Computed values

[DFT-LDA] yttrium scandium aluminum nitride YScAlN3 (P1), neutral Sc-on-Y antisite defect (site 2 of 2), cell size N_atoms = 24: calculated largest energy gap near the Fermi level = 0.309 eV, calculated gap between the highest occupied and lowest unoccupied levels = 0.309 eV
[PBE0] Cd2ZnS3 (Imm2): calculated largest energy gap near the Fermi level = 3.025 eV, calculated gap between the highest occupied and lowest unoccupied levels = 3.025 eV
[PBEsol+D3(BJ)] LiBaH3 (Pm-3m): calculated largest energy gap near the Fermi level = 2.165 eV, calculated gap between the highest occupied and lowest unoccupied levels = 2.165 eV
[DFT (PBEsol)] alpha-quartz GeO2 (P3221), neutral Ge vacancy, 27-atom cell (remark: doubtful): calculated largest energy gap near the Fermi level = 1.648 eV [experiment: undoped GeO2 (hexagonal, quartz type, P3121): band gap = 6.6 eV]
[DFT (PBEsol)] GeSiO4 (C2221): calculated largest energy gap near the Fermi level = 4.339 eV, calculated gap between the highest occupied and lowest unoccupied levels = 4.339 eV
[HSE06 hybrid DFT] wurtzite ZnTe (P63mc): calculated largest energy gap near the Fermi level = 2.406 eV, calculated gap between the highest occupied and lowest unoccupied levels = 2.406 eV [experiment: ZnTe (P63mc): band gap = 2.3 eV (nanostructure, micro-photoluminescence of single nanowires at room temperature)]
[PBEsol+D3(BJ)] cesium lithium gallium fluoride Cs2LiGaF6 (P-3m1), neutral F vacancy defect, cell size N_atoms = 30: calculated largest energy gap near the Fermi level = 3.948 eV, calculated gap between the highest occupied and lowest unoccupied levels = 0.747 eV
[rev-vdW-DF2] trigonal Se (P3121), As substituting for Se, 1 in 27: calculated largest energy gap near the Fermi level = 0.351 eV, calculated gap between the highest occupied and lowest unoccupied levels = 0.000 eV [experiment: undoped Se (hexagonal, P3121): band gap = 1.74 eV (300 K, direct)]